crystal	space group	case	method	remark	result	experiment
zinc manganese selenide ZnMn₂Se₄	Fd3̄m	+1.5% strain along [001], no Poisson relaxation	PBEsol	-	magnetization M 1.10 Bohr magnetons per atom	-
CrTaSe2Te2	P-6m2	-	PBEsol	not the ground state	average DOS within approximately ±0.2 eV of the Fermi level 0.758 states/eV per atom; electron spin polarization in an energy window around E_F 38.29 %; maximum atom-resolved spin moment 2.120 μB	-
lanthanum rhodium germanide LaRhGe₃	I4mm	(110)-plane biaxial strain: +1.2%	PBEsol	-	average DOS within approximately ±0.2 eV of the Fermi level 0.323 states/eV per atom; energy difference ΔE with respect to the unstrained lattice 3.184 meV atom⁻¹; average in-plane stress (σ_xx + σ_yy)/2 (tensile > 0) 2.186 GPa	-
rock-salt YN	Fm-3m	+1.6% biaxial strain in the (001) plane	r2SCAN	-	average volume per atom 15.0 A^3/atom	unstrained YN (Fm-3m): volume 14.50 Å³/atom (diffraction)
BaPb3	R-3m	-1.5% biaxial strain in the (0001) plane	r2SCAN	-	average volume per atom 33.6 A^3/atom	-
ordered CuGa₀.₅Al₀.₅O₂	P3̄m1	-	PBEsol+D3	-	calculated band gap 1.38 eV	CuGa0.5Al0.5O2 (alloy, R-3m): band gap 2.84 eV (optical absorption)
Pt2PdNiSi4	Pm	-	MACE-MPA-0 (machine-learned potential)	-	shear modulus (VRH average) 68.30 GPa; VRH-averaged elastic modulus E 180.6 GPa	-
Ge3Si3N8	C2	-	RPBE+D3	-	calculated band gap 3.03 eV	-
PbZnSSe	Pmm2	-	LDA	doubtful: the gap is so narrow that the bands may be inverted	conduction-band effective mass 0.32 m₀	-
beta-indium(II) selenide	P6₃/mmc	-	r²SCAN+D4	-	calculated direct gap E_g,dir 0.882 eV	band gap 1.34 eV (as the energy of the lowest free exciton, at 17 K, by optical absorption, on a single crystal)
ruthenium cobalt iridium silicide RuCoIrSi₆	I4mm	-	MACE-MPA-0 (machine-learned potential)	-	lowest ω_opt(Γ) (< 0 if imaginary) 96.42 1/cm	-
ordered Cd₂N₃I₀.₅Cl₀.₅	C2	-	PET-OMat-S (machine-learned potential)	doubtful: it relaxed to a cell whose proportions differ from the given one's by over 8%; without LO-TO splitting	top zone-centre optical mode 962 1/cm	-
intermetallic FeNiHg₄	P6₂22	-	PBE	-	ΔE_f 0.26 eV per atom	-
ordered ZrSi₀.₇₅Ge₀.₂₅	P2/m	-	PET-MAD-S 1.6 (machine-learned potential)	-	shear modulus (VRH average) 34.67 GPa; VRH-averaged elastic modulus E 93.43 GPa; Poisson's ratio from the Hill-averaged bulk and shear moduli 0.347; longitudinal wave velocity of the polycrystalline aggregate 5.072 km s⁻¹; transverse elastic wave velocity in the polycrystal 2.452 km s⁻¹; Debye temperature from elastic constants 308.7 K	-
yttrium scandium nitride YSc₄N₅	Immm	biaxially strained by -3% in the (100) plane, cell otherwise fixed	PET-MAD-S 1.6 (machine-learned potential)	-	energy difference ΔE with respect to the unstrained lattice 33.99 meV atom⁻¹; average in-plane stress (σ_xx + σ_yy)/2 (tensile > 0) -16.32 GPa	-
Ge4SSe2Te	Pm	+1% biaxial strain in the (001) plane	PBEsol	-	hole effective mass (harmonic mean over directions) 0.378 m₀	-
ordered Sn₀.₂Ge₀.₁Si₀.₇	R3m	(0001)-plane biaxial strain: +1.5%	PBEsol	-	average volume per atom 23.4 A^3/atom	-
zirconium sulfocarbide MAX phase	-	(112̄0)-plane biaxial strain: -1.2%	PBEsol	-	average DOS within approximately ±0.2 eV of the Fermi level 0.196 states/eV per atom; energy difference ΔE with respect to the unstrained lattice 5.197 meV atom⁻¹; average in-plane stress (σ_xx + σ_yy)/2 (tensile > 0) -4.525 GPa	-
ordered Ge₀.₅Si₂.₅N₄	Pm	-	HSE06@PBE	-	calculated direct gap E_g,dir 5.682 eV	-
MoReS2Se2	P-6m2	-	PBE+D3(BJ)	-	magnetization M 0.08 Bohr magnetons per atom	-
alpha-tungsten silicide	-	uniaxial [110] strain of +2.4%	PET-OMAD-S (machine-learned potential)	-	average volume per atom 13.6 A^3/atom	unstrained WSi2 (I4/mmm): volume 13.48 Å³/atom (diffraction)
As1 B1 Ga1 P1	R3m	-	PET-MAD-S 1.6 (machine-learned potential)	-	K_0 98 GPa	-
Ge2 Hf1 O8 Si1	P3m1	-	MACE-MPA-0+D3(BJ) (machine-learned potential)	-	lowest ω_opt(Γ) (< 0 if imaginary) -134.3 1/cm	-
ordered Mg₀.₅Zn₀.₅O	R3m	-	r²SCAN+D3(BJ)-ATM	-	conduction-band effective mass 0.28 m₀	-